ordered BeHg0.5Zn0.5S2 in Cm, (010) surface, 5.5 Å slab | r2SCAN | EA: 3.71 eV
LaAgOSe in P4/nmm, (100) surface, 6.1 Å film | LDA | EA: 3.26 eV
Ag2 Si1 Te3 in P2_1/c, (010) surface, 3.6 Å slab | EV93 | EA: 3.33 eV
C1 Mg1 N2, (11-20) slab, approx. thickness 8 Å, Cd instead of the outermost Mg | HSE06 | EA: 1.93 eV
HfTeH2 in R3m, (11-20) surface, 7.1 Å film | LAK | EA: 3.79 eV
Al2 In1 N3 in Imm2, (100) surface, 9.6 Å slab | TM | EA: 3.99 eV
CsAsF4 in C2, (100) surface, 19.0 Å film | PBEsol | EA: 2.22 eV
Br1 N3 Pb1 in Pnma, (010) surface, 4.2 Å slab | PBEsol | EA: 3.51 eV
As1 Ga1 in P4_2/mnm, (100) surface, 13.8 Å slab | HSE06 | EA: 3.83 eV; vs experimental value: As1 Ga1 (F-43m): electron affinity 4 eV (single crystal, (100) face, photoemission yield spectroscopy)
F7 In3 Se1, Br substitutional on F (site 1 of 3) in a sheet, 1/21 substitution | r2SCAN (remark: doubtful) | EA: 4.14 eV
monoclinic CsSnCl3, (001) surface, 23.0 Å slab | HSE06 | EA: 2.85 eV; vs experimental value: CsSnCl3 (Pm-3m): electron affinity 3.47 eV (film, IPES aligned with DFT DOS)
Br1 Mg1 Sb1 Se2, (110) slab, thickness: approx. 11 Å, indexing: ordered cell | WC | EA: 4.18 eV
Ag2 Ge1 Hg1 Se4 in I-42m, (100) surface, 11.8 Å slab | r2SCAN+D3(BJ) | EA: 5.08 eV
Cl2 Hg1 O2 Pb2 in C2/m, (010) surface, 7.8 Å slab | HSE06 | EA: 2.72 eV
Cd1 Cl2 in R-3m, free-standing 2D crystal, 2L | rev-vdW-DF2 | EA: 4.51 eV
Al2 In1 Sb3 in Cc, (010) surface, 6.7 Å slab | r2SCAN+D3(BJ) | EA: 4.59 eV
Ge1 N2 Sr1 in I-42d, (110) surface, 4.0 Å slab | vdW-DF-cx | EA: 1.81 eV
Mg1 O3 Zr1 in R-3, (10-11) surface, 8.8 Å slab | r2SCAN | EA: 2.37 eV
ordered Sn0.5Ge0.5Se2 in P2/m, free-standing 2D crystal, thickness 1 layer | rev-vdW-DF2 | EA: 5.75 eV
Ag1 Cu1 In2 Se4 in I-42m, (100) surface, 8.9 Å slab | r2SCAN | EA: 5.14 eV
Li1 O1 in Pnma, (001) surface, 9.2 Å slab | HSE06 | EA: 0.98 eV
Lu2 Te3 in Fddd, (100) surface, 8.4 Å slab | SG4 | EA: 3.92 eV
3R-YCuO2, (10-10) surface, 6.1 Å slab | HSE06 | EA: 4.55 eV
Bi1 In2 O5 in C2/c, (110) surface, 10.0 Å slab | BEEF-vdW (remark: doubtful: the cells may differ in a second way, such as a distortion that only some of them made, so their differences needn't come from the stated change) | EA: 5.70 eV
Cl1 Sc1 Se1 in Pmmn, free-standing 2D crystal, 2L | rVV10 | EA: 4.83 eV
La1 O2 in C2/m, (010) surface, 4.1 Å slab | LDA | EA: 1.37 eV
Al2V2O7 in C2/c, (001) surface, 9.7 Å film | HSE06 | EA: 4.59 eV
Ba2 Ca1 O6 Se1 in Fm-3m, (110) surface, 8.7 Å slab | r2SCAN | EA: 2.95 eV
LaPTe in Pnma, (010) surface, 4.0 Å film | PBEsol | EA: 4.16 eV
cotunnite PbCl2 in Pnma, (001) surface, 10.0 Å film | HSE06 | EA: 4.01 eV
Te2 W1 in P-6m2, free-standing 2D crystal, thickness 1 layer | TASK | EA: 3.32 eV
Br2 Cl1 Cr1 in C2/m, free-standing 2D crystal, thickness 1 layer | rev-vdW-DF2 | EA: 4.91 eV